Within EAM (force field), Pt₂Ag in I4/mmm, no. 139 is found to have an elastic stiffness constant C44 of 57.75 GPa, a νH of 0.371, a speed of sound (longitudinal, polycrystalline) of 3.727 km s⁻¹, an aggregate shear-wave velocity VS of 1.686 km s⁻¹ and a θD^el of 227.8 K.
HgZnSeTe in P4̄m2, no. 115 was studied in PET-OMat-S (machine-learned potential), where its elastic stiffness constant C44 equals 25.11 GPa, its νH equals 0.316, its speed of sound (longitudinal, polycrystalline) equals 3.173 km s⁻¹, its aggregate shear-wave velocity VS equals 1.646 km s⁻¹ and its θD^el equals 176.6 K.
Zn₅HgSe₃Te₃ in P3m1, no. 156 was studied in SevenNet-l3i5 (machine-learned potential), where its elastic stiffness constant C44 equals 15.49 GPa, its νH equals 0.330, its speed of sound (longitudinal, polycrystalline) equals 3.500 km s⁻¹, its aggregate shear-wave velocity VS equals 1.762 km s⁻¹ and its θD^el equals 194.2 K.
Within DFT-PBEsol, CoNi3Se4 in P-43m is found to have an elastic stiffness constant C44 of 17.77 GPa, a highest spin moment of any atom of 1.014 μB, a MCA energy (positive for easy-axis anisotropy) of 0.000 meV/atom, a magnetocrystalline anisotropy constant K (K > 0 for an easy axis) of 0.000 MJ/m³, an element-resolved orbital moment for the most magnetic element of 0.037 μB and a νH of 0.319.
NbP in I4₁md, no. 109 was studied in DFT-r2SCAN, where its elastic stiffness constant C44 equals 108.7 GPa, its νH equals 0.256, its speed of sound (longitudinal, polycrystalline) equals 7.334 km s⁻¹, its aggregate shear-wave velocity VS equals 4.202 km s⁻¹ and its θD^el equals 552.3 K. When it is measured, the C44 is 109 GPa (tetragonal non-centrosymmetric, single crystal, 77 K, ultrasound pulse-echo).
Gd₂NiAl₄Si₂ in I4/mmm, no. 139 was studied in MACE-MPA-0 (machine-learned potential), where its elastic stiffness constant C44 equals 52.45 GPa, its νH equals 0.246, its speed of sound (longitudinal, polycrystalline) equals 5.640 km s⁻¹, its aggregate shear-wave velocity VS equals 3.272 km s⁻¹ and its θD^el equals 409.7 K.
Within PET-OMat-S (machine-learned potential), VCo6Ge6 in P6/mmm is found to have an elastic stiffness constant C44 of 86.39 GPa, a νH of 0.267, a speed of sound (longitudinal, polycrystalline) of 5.959 km s⁻¹, an aggregate shear-wave velocity VS of 3.361 km s⁻¹ and a θD^el of 474.6 K.
CaLiGa₃ in I4̄m2, no. 119 (keeping the CaZnGa₃ lattice) was studied in PET-MAD-S 1.6 (machine-learned potential), where its elastic stiffness constant C44 equals 40.64 GPa, its νH equals 0.213, its speed of sound (longitudinal, polycrystalline) equals 4.789 km s⁻¹, its aggregate shear-wave velocity VS equals 2.892 km s⁻¹ and its θD^el equals 355.9 K.
Ti4CrN4 in I4/m was studied in PET-OMat-S (machine-learned potential), where its elastic stiffness constant C44 equals 113.8 GPa, its νH equals 0.217, its speed of sound (longitudinal, polycrystalline) equals 8.071 km s⁻¹, its aggregate shear-wave velocity VS equals 4.853 km s⁻¹ and its θD^el equals 734.5 K.
Sr4AgAu2Bi in R-3m was studied in PET-OMat-S (machine-learned potential), where its elastic stiffness constant C44 equals 16.29 GPa, its νH equals 0.294, its speed of sound (longitudinal, polycrystalline) equals 2.393 km s⁻¹, its aggregate shear-wave velocity VS equals 1.292 km s⁻¹ and its θD^el equals 136.1 K.
Hf₅Ni₄Ge in P4/mmm, no. 123 was studied in PET-OMat-S (machine-learned potential), where its elastic stiffness constant C44 equals 11.55 GPa, its νH equals 0.431, its speed of sound (longitudinal, polycrystalline) equals 3.645 km s⁻¹, its aggregate shear-wave velocity VS equals 1.267 km s⁻¹ and its θD^el equals 168.5 K.
Within PET-OMat-S (machine-learned potential), RuNi₃Cu₄ in P4̄m2, no. 115 is found to have an elastic stiffness constant C44 of 97.12 GPa, a νH of 0.342, a speed of sound (longitudinal, polycrystalline) of 5.224 km s⁻¹, an aggregate shear-wave velocity VS of 2.562 km s⁻¹ and a θD^el of 376.9 K.
Within MACE-MPA-0 (machine-learned potential), Ti2WHf3 in P4/mmm is found to have an elastic stiffness constant C44 of 33.35 GPa, a νH of 0.386, a speed of sound (longitudinal, polycrystalline) of 3.426 km s⁻¹, an aggregate shear-wave velocity VS of 1.477 km s⁻¹ and a θD^el of 183.9 K.
Mo₂CdC in R3m, no. 160 was studied in PET-OMAD-S (machine-learned potential), where its elastic stiffness constant C44 equals 72.21 GPa, its νH equals 0.288, its speed of sound (longitudinal, polycrystalline) equals 5.261 km s⁻¹, its aggregate shear-wave velocity VS equals 2.872 km s⁻¹ and its θD^el equals 393.9 K.
CoNi₂ in P3̄m1, no. 164 was studied in MACE-MPA-0 (machine-learned potential), where its elastic stiffness constant C44 equals 90.61 GPa, its νH equals 0.290, its speed of sound (longitudinal, polycrystalline) equals 6.238 km s⁻¹, its aggregate shear-wave velocity VS equals 3.394 km s⁻¹ and its θD^el equals 507.4 K.
Ta2Cu2C in R-3m was studied in SevenNet-l3i5 (machine-learned potential), where its elastic stiffness constant C44 equals 56.14 GPa, its νH equals 0.366, its speed of sound (longitudinal, polycrystalline) equals 4.650 km s⁻¹, its aggregate shear-wave velocity VS equals 2.138 km s⁻¹ and its θD^el equals 298.0 K.
Mg₂LaZnAs₃ in P6₃/mmc, no. 194 was studied in PET-OMAD-S+D3(BJ) (machine-learned potential), where its elastic stiffness constant C44 equals 19.53 GPa, its νH equals 0.323, its speed of sound (longitudinal, polycrystalline) equals 4.375 km s⁻¹, its aggregate shear-wave velocity VS equals 2.238 km s⁻¹ and its θD^el equals 261.1 K.
Ag2Cu3 in I4/mmm was studied in PET-MAD-S 1.6 (machine-learned potential), where its elastic stiffness constant C44 equals 69.83 GPa, its νH equals 0.327, its speed of sound (longitudinal, polycrystalline) equals 4.229 km s⁻¹, its aggregate shear-wave velocity VS equals 2.143 km s⁻¹ and its θD^el equals 297.9 K.
Within PET-MAD-S 1.6 (machine-learned potential), K₃Ca₂F₇ in I4/mmm, no. 139 is found to have an elastic stiffness constant C44 of 16.76 GPa, a νH of 0.273, a speed of sound (longitudinal, polycrystalline) of 5.585 km s⁻¹, an aggregate shear-wave velocity VS of 3.120 km s⁻¹ and a θD^el of 396.1 K.
Li₂BaSnO₄ in I4̄2m, no. 121 was studied in rigid-ion Morse (force field), where its elastic stiffness constant C44 equals 10.19 GPa, its νH equals 0.362, its speed of sound (longitudinal, polycrystalline) equals 4.424 km s⁻¹, its aggregate shear-wave velocity VS equals 2.059 km s⁻¹ and its θD^el equals 287.1 K.
In₂Ga₂AsSb₃ in P3m1, no. 156 was studied in DFT-PBEsol, where its elastic stiffness constant C44 equals 20.20 GPa, its νH equals 0.290, its Vickers hardness HV from an empirical formula equals 3.515 GPa, its speed of sound (longitudinal, polycrystalline) equals 3.756 km s⁻¹, its aggregate shear-wave velocity VS equals 2.042 km s⁻¹ and its θD^el equals 218.1 K.
Co₃AgAl₃ in I4mm, no. 107 was studied in PET-OMat-S (machine-learned potential), where its elastic stiffness constant C44 equals 4.37 GPa and its νH equals 0.406.
HgZn5S5Se in P3m1 was studied in PET-OMAD-S (machine-learned potential), where its elastic stiffness constant C44 equals 24.20 GPa, its νH equals 0.321, its speed of sound (longitudinal, polycrystalline) equals 4.580 km s⁻¹, its aggregate shear-wave velocity VS equals 2.350 km s⁻¹ and its θD^el equals 285.6 K.
Within PET-OMat-S (machine-learned potential), WRu2Zn in P4/mmm (on the lattice of WCo2Zn) is found to have an elastic stiffness constant C44 of 233.3 GPa, a νH of 0.404, a speed of sound (longitudinal, polycrystalline) of 6.198 km s⁻¹, an aggregate shear-wave velocity VS of 2.485 km s⁻¹ and a θD^el of 361.0 K.
Within PET-OMat-S (machine-learned potential), Sr2AuCuP2 in P-6m2 is found to have an elastic stiffness constant C44 of 32.44 GPa, a νH of 0.259, a speed of sound (longitudinal, polycrystalline) of 4.244 km s⁻¹, an aggregate shear-wave velocity VS of 2.419 km s⁻¹ and a θD^el of 283.8 K.
CaAl₂Bi₂ in P6₃/mmc, no. 194 (keeping the CaIn₂Bi₂ lattice) was studied in DFT-PBEsol, where its elastic stiffness constant C44 equals 17.21 GPa, its νH equals 0.190, its speed of sound (longitudinal, polycrystalline) equals 3.105 km s⁻¹, its aggregate shear-wave velocity VS equals 1.920 km s⁻¹ and its θD^el equals 195.2 K.
Within PET-MAD-S 1.6 (machine-learned potential), beta-Po is found to have an elastic stiffness constant C44 of 21.57 GPa, a νH of 0.420, a speed of sound (longitudinal, polycrystalline) of 2.392 km s⁻¹, an aggregate shear-wave velocity VS of 0.888 km s⁻¹ and a θD^el of 90.22 K.
CdMg3S3Te in R3m was studied in PET-OMat-S (machine-learned potential), where its elastic stiffness constant C44 equals 14.84 GPa, its νH equals 0.341, its speed of sound (longitudinal, polycrystalline) equals 4.653 km s⁻¹, its aggregate shear-wave velocity VS equals 2.288 km s⁻¹ and its θD^el equals 257.1 K.
Within DFT-r2SCAN, Sc3Al in Pm-3m (on the lattice of Sc3Sn) is found to have an elastic stiffness constant C44 of 48.69 GPa, a νH of 0.203, a speed of sound (longitudinal, polycrystalline) of 5.997 km s⁻¹, an aggregate shear-wave velocity VS of 3.660 km s⁻¹ and a θD^el of 423.6 K.
Within DFT-r2SCAN, FeNi₃S₄ in P4̄3m, no. 215 (remark: doubtful) is found to have an elastic stiffness constant C44 of 19.76 GPa, a highest spin moment of any atom of 2.297 μB, a νH of 0.294, a speed of sound (longitudinal, polycrystalline) of 4.554 km s⁻¹, an aggregate shear-wave velocity VS of 2.459 km s⁻¹ and a θD^el of 317.5 K.
Within SevenNet-0 (machine-learned potential), RuNiAl₂ in P4/mmm, no. 123 is found to have an elastic stiffness constant C44 of 59.20 GPa, a νH of 0.394, a speed of sound (longitudinal, polycrystalline) of 6.464 km s⁻¹, an aggregate shear-wave velocity VS of 2.699 km s⁻¹ and a θD^el of 387.0 K.
Within PET-MAD-S 1.6 (machine-learned potential), CsRbH₂ in P4/mmm, no. 123 is found to have an elastic stiffness constant C44 of 7.04 GPa, a νH of 0.183, a speed of sound (longitudinal, polycrystalline) of 2.969 km s⁻¹, an aggregate shear-wave velocity VS of 1.849 km s⁻¹ and a θD^el of 205.6 K.